First-principles data

formula	space group	system	theory	result	experiment
Sn$_2$GeSiO$_8$	Pmmm	-	PBE	a-axis lattice constant 3.032 Å; cell length b 6.540 Å; c 6.559 Å; mass density 5.952 g/cm^3; average nearest-neighbor distance 1.938 Å; shortest bond length from Si to its first coordination sphere 1.895 Å	-
GaIn$_2$P$_3$	I$\bar{4}$m2	(001) biaxial strain, ε = -2%	PBEsol	a-axis lattice constant 3.965 Å; c 17.61 Å; mass density 4.706 g/cm^3; average nearest-neighbor distance 2.443 Å; shortest bond length from In to its first coordination sphere 2.510 Å; maximum first-shell In–neighbour separation r$_{max}$ 2.519 Å	-
filled skutterudite Fe$_4$NdSb$_{12}$	-	-	PBE	a-axis lattice constant 9.180 Å	a = 9.136 Å (polycrystal, powder X-ray diffraction)
Cs$_2$O$_6$IBr	Cm	(001) biaxial strain, ε = -3%	PBEsol	a-axis lattice constant 6.346 Å; cell length b 6.262 Å; c 9.587 Å; mass density 4.957 g/cm^3; average nearest-neighbor distance 2.029 Å; shortest bond length from O to its first coordination sphere 1.678 Å	-
NbTaLiNaO$_6$	R3	-	PBE	a-axis lattice constant 5.401 Å; c 13.95 Å; mass density 5.651 g/cm^3; average nearest-neighbor distance 1.976 Å	-
AlIn$_5$P$_6$	P$\bar{4}$m2	P = 1.5 GPa	PBEsol	a-axis lattice constant 4.082 Å; c 17.28 Å; mass density 4.539 g/cm^3; average nearest-neighbor distance 2.486 Å; shortest bond length from In to its first coordination sphere 2.519 Å; maximum first-shell In–neighbour separation r$_{max}$ 2.528 Å	-
NbTi$_2$N$_3$	Immm	-	r2SCAN	a-axis lattice constant 3.028 Å; cell length b 4.303 Å; c 9.157 Å; mass density 6.420 g/cm^3; average nearest-neighbor distance 2.122 Å; shortest bond length from Nb to its first coordination sphere 2.152 Å	-
NbMo3S8	P-6m2	+1.5% biaxial strain in the (0001) plane	PBE+D3(BJ)	a-axis lattice constant 3.233 Å; c 23.87 Å; mass density 4.898 g/cm^3; average nearest-neighbor distance 2.426 Å; shortest bond length from Nb to its first coordination sphere 2.451 Å; maximum first-shell Nb–neighbour separation r$_{max}$ 2.451 Å	-
Co$_8$VY$_3$	R3m	-	PBE	a-axis lattice constant 5.065 Å; c 23.71 Å	-
MoWS$_6$	Amm2	(001) biaxial strain, ε = +1.5%	rVV10	a-axis lattice constant 4.721 Å; cell length b 4.443 Å; c 17.39 Å; mass density 4.298 g/cm^3; average nearest-neighbor distance 2.258 Å; shortest bond length from W to its first coordination sphere 2.137 Å	-
Ga$_4$AsSb$_3$	Cm	P = 2 GPa	r2SCAN	a-axis lattice constant 13.95 Å; cell length b 4.217 Å; c 7.291 Å; mass density 5.655 g/cm^3; average nearest-neighbor distance 2.531 Å; shortest bond length from As to its first coordination sphere 2.441 Å	-
NiPt$_2$Ge$_2$	Amm2	P = 5 GPa	PBE	a-axis lattice constant 7.512 Å; cell length b 3.393 Å; c 11.84 Å; mass density 13.08 g/cm^3; average nearest-neighbor distance 2.477 Å; shortest bond length from Ge to its first coordination sphere 2.432 Å	-
WSnS$_3$Se	P3m1	(0001) biaxial strain, ε = +1%	r2SCAN+D3(BJ)	a-axis lattice constant 3.436 Å; c 12.36 Å; mass density 6.276 g/cm^3; average nearest-neighbor distance 2.529 Å; shortest bond length from Sn to its first coordination sphere 2.556 Å; maximum first-shell Sn–neighbour separation r$_{max}$ 2.562 Å	-
Hf3Ti2N5	C2/m	-1.5% biaxial strain in the (100) plane	PBE	a-axis lattice constant 10.50 Å; cell length b 3.102 Å; c 7.581 Å; mass density 10.78 g/cm^3; average nearest-neighbor distance 2.171 Å; shortest bond length from Hf to its first coordination sphere 2.186 Å	-
TiHfN$_2$	P$\bar{6}$m2	-	r2SCAN	a-axis lattice constant 3.045 Å; c 5.265 Å; mass density 9.992 g/cm^3; average nearest-neighbor distance 2.184 Å; shortest bond length from Ti to its first coordination sphere 2.172 Å; maximum first-shell Ti–neighbour separation r$_{max}$ 2.172 Å	-
GdNi4B4	P42/nmc	-	PBE+U	a-axis lattice constant 5.061 Å; c 7.066 Å	-